Simulation summary

- tetragonal TaMoN (100) in P4/nmm, #129, 7.7 Å thick film: WC WF 4.02 eV
- hexagonal ordered Ta<sub>0.5</sub>Nb<sub>0.5</sub>C (11-20) in P-6m2, #187, 6.1 Å thick film: PW91 electronic DOS in a window of about ±0.2 eV centered on the Fermi energy 0.459 states/eV per atom
- orthorhombic Cs<sub>5</sub>Rb<sub>6</sub>NaO<sub>12</sub> in Pmm2, #25: r2SCAN (remark: doubtful: the cell and its end members may not have kept one structure) mixing energy relative to CsRbO<sub>2</sub> and RbNaO<sub>2</sub> in the Pmmn structure 18.87 meV atom⁻¹
- tetragonal Pb<sub>2</sub>ZrTiO<sub>6</sub> in P4mm, #99: PBE+U average volume per atom 14.3 Å³ per atom
- orthorhombic ordered Si<sub>1.5</sub>Ge<sub>0.5</sub>C in Imm2, #44, phosphorus incorporated on the carbon sublattice, with 10% phosphorus: PBE+D3(BJ) electronic DOS in a window of about ±0.4 eV centered on the Fermi energy 0.119 states/eV per atom
- TiVMnFe in P4mm: SevenNet-0 (machine-learned potential) average volume per atom 12.3 Å³ per atom
- monoclinic YTaO<sub>4</sub> in P2<sub>1</sub>, #4: PBE (remark: doubtful: it includes the strain energy of another functional's geometry) formation energy -3.23 eV/atom [experimental value: YTaO4 (M' monoclinic, P2/c): formation enthalpy = -2067 kJ/mol (powder, 298 K, oxide melt solution calorimetry with literature oxide enthalpies)]
- monoclinic TaWGe<sub>2</sub>Si<sub>2</sub> (100) in C2/m, #12, 12.3 Å thick film: PBE mean distance to the closest neighbouring atom 2.640 Å, extent of the slab's atomic coordinates along the surface normal 11.00 Å, shortest nearest-neighbor distance 2.540 Å
- trigonal Sc<sub>2</sub>AlGa<sub>3</sub>As<sub>6</sub> in P31m, #157: r2SCAN formation energy -0.63 eV/atom
- chalcopyrite CuGaTe<sub>2</sub> (110), 8.5 Å thick film: PBEsol surface energy 0.40 J m⁻²
- cubic ordered K<sub>0.5</sub>Na<sub>0.5</sub> in Pm-3m, #221: r2SCAN compression modulus 5 GPa
- hexagonal InTe in P6<sub>3</sub>/mmc, #194: LDA average volume per atom 29.1 Å³ per atom [experimental value: InTe (Fm-3m): volume = 29.22 Å³/atom (diffraction)]
- LiNiAl2 in Fm-3m, (110) surface, 8.3 Å film: PBEsol WF 3.68 eV
- KSn2AsBr2 in P-6m2, neutral missing Br atom (V_Br), 24 atoms per supercell, pure elements as reference: PBE (remark: doubtful) defect formation enthalpy ΔH<sub>f</sub> 2.31 eV
- rhombohedral InAlO<sub>3</sub> in R3c, #161: vdW-DF CBM effective mass 0.30 m₀
- orthorhombic Mg<sub>3</sub>ZnS<sub>3</sub>Se in Pmm2, #25: r2SCAN average distance between Mg and its 4 nearest neighbours 2.478 Å
- monoclinic Tl<sub>3</sub>Al<sub>2</sub>GaSe<sub>5</sub>Te in Cm, #8: SevenNet-0+D3(BJ) (machine-learned potential) modulus of rigidity (Hill average) 9.93 GPa, Hill-averaged Young's modulus 26.14 GPa, highest zone-center phonon frequency of the computed cell 384.6 1/cm, mixing energy relative to Tl<sub>3</sub>Ga<sub>3</sub>Se<sub>5</sub>Te and Tl<sub>3</sub>Al<sub>3</sub>Se<sub>5</sub>Te in the Cm structure -10.86 meV atom⁻¹, VRH Poisson's ratio 0.317
- Sn2GeSiO8 in P-1: rigid-ion Morse (force field) average volume per atom 10.3 Å³ per atom
- rock-salt PbSe (110), 8.6 Å thick film: r2SCAN+SOC electron affinity 3.81 eV [experimental value: PbSe (Fm-3m): electron affinity = 4.2 eV]
- monoclinic HgZn<sub>7</sub>S<sub>6</sub>Se<sub>2</sub> in Cm, #8, neutral antisite zinc on the sulfur sublattice (site 5 of 6), 32-site supercell, all Δμ = 0 relative to the elemental phases: r2SCAN+SOC (remark: doubtful: it includes the strain energy of another functional's geometry) defect formation enthalpy ΔH<sub>f</sub> 4.78 eV
- monoclinic Na<sub>3</sub>I<sub>2</sub>Cl in C2/c, #15: PBE (remark: doubtful: it includes the strain energy of another functional's geometry) mixing energy relative to NaCl and NaI in the Fm-3m structure 27.57 meV atom⁻¹
- orthorhombic YScAl<sub>3</sub>N<sub>5</sub> in Imm2, #44: SevenNet-l3i5+D3(BJ) (machine-learned potential) average volume per atom 10.3 Å³ per atom
- Sb2SSeTe in R3m, nanosheet, number of layers: 3: PBE+D3 (remark: doubtful) electron affinity 4.51 eV
- TiN (110), 9.0 Å thick film: r2SCAN surface energy 2.91 J m⁻²
- wurtzite ZnTe in P63mc, (11-20) surface, 4.2 Å film: HSE06@PBE calculated direct gap E<sub>g</sub>,dir 3.550 eV [experimental value: ZnTe (P63mc): optical gap = 3.13 eV (nanostructure, 1.5 nm, (11-20) face, UV-Vis absorption)]
- Mo2Pt3Pd in Pmm2: PBEsol unit cell dimension a 2.740 Å, unit-cell parameter b 3.924 Å, cell parameter along the c axis 8.232 Å, D<sub>calc</sub> 16.57 g/cm3, mean distance to the closest neighbouring atom 2.710 Å, shortest nearest-neighbor distance 2.687 Å
- monoclinic RuNiGeSi (001) in P2<sub>1</sub>, #4, 14.1 Å thick film: PBE WF 4.49 eV
- orthorhombic CoCuGe<sub>2</sub> in Pmn2<sub>1</sub>, #31: PBEsol lowest zone-centre optic mode frequency (negative when imaginary) 92.74 1/cm
- monoclinic ordered Mg<sub>0.75</sub>Cd<sub>0.25</sub>F<sub>2</sub> in P2/m, #10, neutral fluorine vacancy (site 4 of 4), 24-site supercell, all Δμ = 0 relative to the elemental phases: r2SCAN defect formation enthalpy ΔH<sub>f</sub> 7.04 eV
- tetragonal ZnSn<sub>3</sub>O<sub>4</sub> in I4mm, #107, 2D form, 3-layer-thick film: LDA calculated band gap E<sub>g</sub> 1.42 eV
- ZrNiAl-type YPdAl (10-10), 6.2 Å thick film: PBE mean distance to the closest neighbouring atom 2.711 Å, extent of the slab's atomic coordinates along the surface normal 4.825 Å, shortest nearest-neighbor distance 2.622 Å
- orthorhombic PtSi (001), 11.9 Å thick film: PBEsol WF 4.78 eV [experimental value: PtSi (Pnma): work function = 4.97 eV]